Calculated properties

cubic magnesium stannide was studied in DFT-PBE, where its longitudinal acoustic velocity (polycrystalline average) equals 4.634 km/s, its vt (polycrystal) equals 2.711 km/s and its Debye temperature (elastic) equals 300.2 K. As measured, it has a Debye temperature of 340 K (from elastic constants, from measured elastic constants).

Within PET-OMat-S (machine-learned potential), nickel(II) selenide (space group F-43m) is found to have a longitudinal acoustic velocity (polycrystalline average) of 3.944 km/s, a vt (polycrystal) of 1.016 km/s and a Debye temperature (elastic) of 129.8 K.

Within MACE-MPA-0 (machine-learned potential), zinc-blende mercuric selenide (space group F-43m) is found to have a longitudinal acoustic velocity (polycrystalline average) of 2.780 km/s, a vt (polycrystal) of 1.335 km/s and a Debye temperature (elastic) of 142.1 K. In experiments on it, the Debye temperature is 151 K (from elastic constants, 10 MHz pulse-echo elastic constants).

Ag (space group Fm-3m) was studied in EAM (force field), where its longitudinal acoustic velocity (polycrystalline average) equals 3.819 km/s, its vt (polycrystal) equals 1.871 km/s and its Debye temperature (elastic) equals 242.8 K. Measurements on it find a longitudinal speed of sound of 3.63 km/s (ultrasonic), a transverse speed of sound of 1.61 km/s (polycrystal, 295 K) and a Debye temperature of 215 K (representative value).

AlInO3 (space group Pm-3m) (in the YAlO3 lattice) was studied in SevenNet-l3i5 (machine-learned potential), where its longitudinal acoustic velocity (polycrystalline average) equals 7.050 km/s, its vt (polycrystal) equals 3.732 km/s and its Debye temperature (elastic) equals 571.0 K.

Within DFT-PBEsol, niobium phosphide (space group Fm-3m) is found to have a longitudinal acoustic velocity (polycrystalline average) of 6.862 km/s, a vt (polycrystal) of 3.730 km/s and a Debye temperature (elastic) of 493.6 K.

Within SevenNet-l3i5 (machine-learned potential), RuPd3 (space group Pm-3m) is found to have a longitudinal acoustic velocity (polycrystalline average) of 4.840 km/s, a vt (polycrystal) of 2.232 km/s and a Debye temperature (elastic) of 303.6 K.

Within PET-MAD-S 1.6 (machine-learned potential), LiBr (space group Fm-3m) (on the lattice of LiCl) is found to have a longitudinal acoustic velocity (polycrystalline average) of 5.070 km/s, a vt (polycrystal) of 2.874 km/s and a Debye temperature (elastic) of 371.7 K. When unstrained LiBr (NaCl structure, Fm-3m) is measured, the Debye temperature is 249 K (298 K, from elastic constants). When unstrained LiBr (rock salt, Fm-3m) is measured, the longitudinal speed of sound is 3.624 km/s (295 K, Hill average of single-crystal elastic constants, ultrasonic pulse) and the transverse speed of sound is 2.083 km/s (295 K, Hill average of single-crystal elastic constants, ultrasonic pulse).

Within PET-OMat-S (machine-learned potential), CrRb4S4 (space group P-43m) is found to have a longitudinal acoustic velocity (polycrystalline average) of 2.627 km/s, a vt (polycrystal) of 1.430 km/s and a Debye temperature (elastic) of 147.5 K.

Al3Ni (space group Pm-3m) was studied in EAM (force field), where its longitudinal acoustic velocity (polycrystalline average) equals 6.383 km/s, its vt (polycrystal) equals 3.310 km/s and its Debye temperature (elastic) equals 443.4 K.

cubic calcium zirconium oxide (space group Pm-3m) (pressure: 2.5 GPa) was studied in PET-OMat-S (machine-learned potential), where its longitudinal acoustic velocity (polycrystalline average) equals 8.101 km/s, its vt (polycrystal) equals 4.461 km/s and its Debye temperature (elastic) equals 615.1 K.

Within MACE-MPA-0 (machine-learned potential), Cd2Pt (space group Fm-3m) (in the PtGa2 lattice) is found to have a longitudinal acoustic velocity (polycrystalline average) of 4.599 km/s, a vt (polycrystal) of 1.069 km/s and a Debye temperature (elastic) of 138.6 K.

Within DFT-PBEsol, barium hexaboride (space group Pm-3m) is found to have a longitudinal acoustic velocity (polycrystalline average) of 8.658 km/s, a vt (polycrystal) of 5.520 km/s and a Debye temperature (elastic) of 814.8 K. As measured, it has a Debye temperature of 824 K.

Within PET-OMat-S (machine-learned potential), L12 AuFe3 is found to have a longitudinal acoustic velocity (polycrystalline average) of 3.990 km/s, a vt (polycrystal) of 1.859 km/s and a Debye temperature (elastic) of 262.4 K.

rhodium aluminide (space group Pm-3m) (in the CoAl lattice) was studied in MACE-MPA-0 (machine-learned potential), where its longitudinal acoustic velocity (polycrystalline average) equals 8.201 km/s, its vt (polycrystal) equals 4.487 km/s and its Debye temperature (elastic) equals 658.4 K.

CdZn3Te4 (space group P-43m) was studied in PET-MAD-S 1.6 (machine-learned potential), where its longitudinal acoustic velocity (polycrystalline average) equals 3.546 km/s, its vt (polycrystal) equals 1.880 km/s and its Debye temperature (elastic) equals 201.1 K.

Within r²SCAN+rVV10, tetramanganese nitride (space group Pm-3m) (remark: doubtful) is found to have a longitudinal acoustic velocity (polycrystalline average) of 5.519 km/s, a vt (polycrystal) of 3.054 km/s and a Debye temperature (elastic) of 436.7 K.

CsSrI3 (space group Pm-3m) was studied in PET-OMat-S (machine-learned potential), where its longitudinal acoustic velocity (polycrystalline average) equals 2.318 km/s, its vt (polycrystal) equals 1.189 km/s and its Debye temperature (elastic) equals 104.7 K.

Co7Ti4Si6 (space group Im-3m) was studied in MACE-MPA-0 (machine-learned potential), where its longitudinal acoustic velocity (polycrystalline average) equals 7.332 km/s, its vt (polycrystal) equals 4.308 km/s and its Debye temperature (elastic) equals 618.0 K.

cubic double perovskite MoCaBa2O6 was studied in PET-MAD-S 1.6 (machine-learned potential), where its longitudinal acoustic velocity (polycrystalline average) equals 5.982 km/s, its vt (polycrystal) equals 3.407 km/s and its Debye temperature (elastic) equals 459.9 K.

Within DFT-PBEsol, InGaAlAs3 (space group Cm) is found to have a longitudinal acoustic velocity (polycrystalline average) of 4.777 km/s, a vt (polycrystal) of 2.683 km/s and a Debye temperature (elastic) of 306.1 K.

chromium niobate (space group Cmmm) was studied in DFT-PBE, where its longitudinal acoustic velocity (polycrystalline average) equals 8.068 km/s, its vt (polycrystal) equals 4.363 km/s and its Debye temperature (elastic) equals 651.9 K.

TaK2SbO6 (space group Fm-3m) was studied in MACE-MPA-0 (machine-learned potential), where its longitudinal acoustic velocity (polycrystalline average) equals 7.020 km/s, its vt (polycrystal) equals 4.274 km/s and its Debye temperature (elastic) equals 597.3 K.

Within PET-MAD-S 1.6 (machine-learned potential), RhAl3 (space group Pm-3m) is found to have a longitudinal acoustic velocity (polycrystalline average) of 6.347 km/s, a vt (polycrystal) of 3.436 km/s and a Debye temperature (elastic) of 473.4 K.